First-principles data

* Br2CaHg (11-20) in R-3m, 6.2 Å thick layer: HSE mean distance to the nearest neighbour 3.002 Å, distance between the film's outermost nuclei 4.359 Å, shortest distance between two atoms 2.736 Å
* La4Si5Zn3 in P-6m2, Cu dopant on a Zn site (site 1 of 2), site fraction 1/9: PET-OMAD-S (machine-learned potential) substitution energy -0.05 eV
* TiTe (titanium monotelluride) in P4/nmm, neutral Ti-on-Te antisite, cell size N_atoms = 32: r²SCAN density of states within about 0.4 eV of the Fermi level 0.699 states/eV per atom
* K2PRb in Fm-3m: GGA-PBEsol (remark: doubtful) hole mass (harmonic mean over directions) 1.014 m_e
* In2Ga2Al3N7 in Cm, Mg substituting for Al (site 3 of 3), 1 in 6: r2SCAN+D3(BJ)-ATM substitution energy 3.13 eV
* As2Ge3Sb in C2/m: PET-OMat-S+D3(BJ) (machine-learned potential) volume 24.3 Å³/atom
* Te4VZr in P2/m, isolated sheet, 1 ML: rVV10 largest spin moment on one atom 1.549 μB
* CaGa2Ni in Cmcm: r2SCAN+rVV10 volume 17.7 Å³/atom; vs experimental value: volume 18.29 Å³/atom (293 K, diffraction)
* BaCu2HfSe4 in I222: r²SCAN mean electron effective mass 0.55 m_e
* La8P3Se5 in R-3m, neutral Se-on-P antisite, 32-atom cell: r²SCAN density of states within about 0.4 eV of the Fermi level 0.453 states/eV per atom
* ClHgTe, isolated sheet: GGA-PBEsol ionization energy 5.40 eV
* CrPS3Te, sheet: HSE ionization energy 6.62 eV
* Bi2GeTe4 in R-3m: HSE computed widest gap near the Fermi level 1.035 eV, computed gap between filled and empty levels 1.035 eV; vs experimental value: band gap 0.19 eV (trigonal)
* Nb5V in C2/m, (010) surface, 13.6 Å film: GGA-PBEsol density of states within about 0.2 eV of the Fermi level 1.397 states/eV per atom
* CsH3Na2 in Immm: HSE computed smallest direct gap 4.340 eV, hole mass (harmonic mean over directions) 1.030 m_e
* AlCoIrTa in P4mm, neutral Al-on-Ta antisite, cell size N_atoms = 32: TASK density of states within about 0.4 eV of the Fermi level 0.559 states/eV per atom
* HgNa2Se4Sn (1 0 0) in I-4, 10.1 Å thick layer: TM ionization energy 5.39 eV
* CoNb2Ni3 (10-10) in P63/mmc, 4.1 Å thick layer: GGA-PBEsol work function 4.36 eV
* Cr2Co in I4/mmm, (001) surface, 11.1 Å film: HSE12 work function 4.88 eV
* L21 GaNi2Ti (1 1 0), 8.2 Å thick layer: SevenNet-l3i5 (machine-learned potential) surface energy 1.33 J/m2
* GeO8Sr6 in Fm-3m: CAM-B3LYP computed widest gap near the Fermi level 6.083 eV, computed gap between filled and empty levels 6.083 eV
* AuO2Y in P63/mmc: r²SCAN lattice constant a 3.555 Å, lattice constant c 12.07 Å
* H4KMgRb in I4mm, neutral missing Mg atom, 63-atom simulation cell, with respect to the elemental phases: PBEsol+D3(BJ) (remark: doubtful: it includes the strain energy of another functional's geometry) formation energy 5.92 eV
* LaGa4Al in Cmcm, (110) surface, 12.9 Å film: HSE (remark: doubtful: it includes the strain energy of another functional's geometry) surface energy 0.66 J/m2
* MgSe4Te2Zn5 (10-10) in P31m, 18.5 Å thick layer: r²SCAN surface energy 0.30 J/m2
* ScAu2Zn in Fm-3m, Ta substituting for Sc, 1 in 8: SG4 substitution energy 2.15 eV
* Al3IrY2 in P63/mmc, Sc dopant on an Y site, site fraction 1/12: HSEsol density of states within about 0.4 eV of the Fermi level 0.293 states/eV per atom
* CrB-type YGe in Cmcm, (110) surface, 3.9 Å film: mBEEF density of states within about 0.2 eV of the Fermi level 1.105 states/eV per atom
* MnPPd in P4/nmm: r²SCAN density of states within about 0.2 eV of the Fermi level 0.331 states/eV per atom, spin polarisation near the Fermi level -35.32 %, largest spin moment on one atom 2.251 μB
* CSnY2 (11-20) in P63/mmc, 9.0 Å thick layer: EV93 work function 2.59 eV
* AlCu4Hf in F-43m, neutral Hf-on-Cu antisite, cell size N_atoms = 48: OFR2 density of states within about 0.4 eV of the Fermi level 0.464 states/eV per atom
* In2Mg9Sn in P4/mmm, neutral missing Mg atom (site 2 of 4), 24-atom simulation cell, with respect to the elemental phases: LDA formation energy 0.83 eV